First-principles data

| formula | symmetry | functional | result | lab value |
|---|---|---|---|---|
| MnAsO2 | P-1 | r2SCAN+U | largest spin magnetic moment in an atom-centered sphere 3.46 μB | - |
| CsCoCl3 | P63/mmc | r2SCAN+U+rVV10 | largest spin magnetic moment in an atom-centered sphere 2.66 μB; ΔE (lowest non-altermagnetic order minus lowest altermagnetic order) -0.3 meV per magnetic atom | ordered moment = 3.11 μB (for Co, extrapolated to 0 K, by neutron diffraction, on a single crystal) |
| Ca2CoAuN | P4/mmm | DFT-r2SCAN | largest spin magnetic moment in an atom-centered sphere 1.21 μB | - |
| Rh2VSn | I4/mmm | DFT-r2SCAN | largest spin magnetic moment in an atom-centered sphere 1.80 μB | - |